crystal, symmetry, system, functional, remark, result, experiment
CdHg2Zn2Se5, I-4m2, "biaxial ε∥ = +2%, (001) plane", r2SCAN, without LO-TO splitting, ω_max(Γ) 206 cm⁻¹, -
V6PtCd, Pm-3, keeping the V6PtIn lattice, PBEsol, doubtful, bulk resistivity at room temperature 118.0 μΩ cm, -
CsK2ScP2O8, P-3m1, uniaxially strained by -2.4% along [11-20], r2SCAN, -, "energy relative to the unstrained structure 3.593 meV atom⁻¹; uniaxial stress (+ tensile, − compressive) -3.212 GPa", -
TiRuNiZn, Pmmm, on the lattice of ScRuNiZn, vdW-DF, -, average band velocity magnitude at EF 3.338 10⁵ m/s; highest spin moment of any atom 0.000 μB, -
NbBrCl, P3m1, -, rVV10, "doubtful: the cells may be in different spin or electronic states, so their differences needn't come from the stated change", heat of formation -1.03 eV atom⁻¹, -
Nb5Mn, P4/mmm, -, PBEsol, -, cell volume per atom 16.3 A^3/atom, -
Ag5Al, P-62m, -, r2SCAN, -, phonon-limited basal-plane resistivity at room temperature 5.471 μΩ cm; phonon-induced electrical resistivity in the c direction at room temperature 3.692 μΩ cm; dimensionless electron–phonon coupling λel-ph 0.231; electronic mean free path ℓ at room temperature 23.80 nm, -
GaAl6N4As3, R3m, -, PBEsol, -, cell volume per atom 14.9 A^3/atom, -
Ba2TlTaO6, Fm-3m, -, HSE06, -, cell volume per atom 14.9 A^3/atom, -
BeZnTe2, P3m1, -1.5% biaxial strain in the (0001) plane, PET-OMat-S (machine-learned potential), -, "orientation-averaged phonon thermal conductivity at room temperature 18.65 W/(m·K); κ_lat ⊥ c at room temperature 19.95 W/(m·K); κL,c(300 K) 16.05 W/(m·K); κl,avg (300 K, no isotope scattering) 20.30 W/(m·K)", -
YPtP, P-6m2, -, PET-OMAD-S (machine-learned potential), without LO-TO splitting, ω_max(Γ) 333 cm⁻¹, -
scheelite-type BaMoO4, I4_1/a, -, PET-OMAD-S (machine-learned potential), -, cell volume per atom 16.5 A^3/atom, "volume 16.67 Å³/atom (298 K, diffraction)"
ilmenite-type ZnGeO3, R-3, "biaxial ε∥ = +1.2%, (0001) plane", HSE06, -, theoretical energy gap 4.21 eV, -
Al5P2As3, I-4m2, at a pressure of 3 GPa, r²SCAN+D4, -, theoretical energy gap 1.70 eV, -
ZrSn2Se4Te2, P3m1, -, r²SCAN+D3(BJ), without LO-TO splitting, ω_max(Γ) 247 cm⁻¹, -
VWAl, Cmcm, -, optB88-vdW, -, cell volume per atom 14.7 A^3/atom, -